{"formula": "CoPdGeSi", "sg": "P21", "xc": "GGA-PBEsol", "cell length a [Å]": 4.694, "cell length b [Å]": 4.691, "c-axis lattice parameter [Å]": 4.720, "ρ_calc [g/cm³]": 8.502, "average distance from each atom to its closest neighbor [Å]": 2.402, "lattice parameter β (conventional cell) [degrees]": 90.56}
{"formula": "FeNiGe2", "sg": "Pmn21", "xc": "PET-OMat-S (machine-learned potential)", "Voigt–Reuss–Hill shear modulus [GPa]": 64.91, "E_VRH [GPa]": 168.3, "Hill-averaged Poisson ratio": 0.297, "polycrystalline longitudinal elastic wave velocity vl [km s⁻¹]": 5.287, "polycrystalline transverse sound velocity [km s⁻¹]": 2.842, "θD from elastic constants [K]": 397.6}
{"formula": "Ca3Cu2O4Cl2", "sg": "I4/mmm", "case": "(101) face, 7.6 Å slab", "xc": "r2SCAN meta-GGA", "computed band gap [eV]": 0.00, "experiment": "bulk Ca3Cu2O4Cl2 (I4/mmm): band gap 1.4 eV (single crystal, 77 K, scanning tunnelling spectroscopy)"}
{"formula": "Na3AgIn2", "sg": "Fd-3m", "case": "neutral In_Na defect, calculated in a cell of 24 atoms", "xc": "r2SCAN meta-GGA", "remark": "doubtful: the average over energy may be far from the value at the Fermi level itself, and can even change the other way", "average DOS within approximately ±0.4 eV of the Fermi level [states/eV per atom]": 0.325}
{"formula": "VMoS2Se2", "sg": "P-6m2", "case": "under +2.4% of biaxial strain in the (0001) plane (on the ordered crystal's own axes)", "xc": "PBE+D3(BJ)", "average DOS within approximately ±0.4 eV of the Fermi level [states/eV per atom]": 0.237, "spin polarisation in the vicinity of the Fermi level [%]": -15.42, "highest spin magnetic moment among all atomic sites [Bohr magnetons]": 0.843}
{"formula": "Fe2As", "sg": "P4/nmm", "case": "Ni_Fe defect (12-fold site), 1-in-16 replacement", "xc": "MACE-MPA-0 (machine-learned potential)", "substitution energy E_sub [eV]": -0.14}
{"formula": "NiCu2Al", "sg": "P3m1", "case": "(11-20) face, 8.0 Å slab", "xc": "GGA-PBE", "workfunction [eV]": 4.29}
{"formula": "Ti4AlGeC2", "sg": "P-6m2", "case": "Si_Ge defect, 1-in-4 replacement", "xc": "PET-OMAD-S (machine-learned potential)", "substitution energy E_sub [eV]": 0.12}
{"formula": "SiC2N4", "sg": "Pn-3m", "case": "Al_C defect, 1-in-8 replacement", "xc": "revPBE", "remark": "doubtful: it includes the strain energy of another functional's geometry", "substitution energy E_sub [eV]": 2.60}
{"formula": "InGaS2", "sg": "R3m", "case": "2D slab, 2-layer", "xc": "PBE+D3(BJ)", "average distance from each atom to its closest neighbor [Å]": 2.447, "z_max − z_min of the atomic positions [Å]": 12.85, "average layer spacing d_avg [Å]": 7.902}
{"formula": "Ga3Nb3N8", "sg": "P-6", "xc": "DFT-LDA", "volume per atom [Å3/atom]": 14.1}
{"formula": "TiSiC2", "sg": "P3m1", "case": "Bi substituting for Ti (site 3 of 3), 1 in 9", "xc": "LAK", "computed maximum gap around the Fermi energy [eV]": 1.293, "computed HOMO-LUMO energy gap ΔEHL [eV]": 0.000}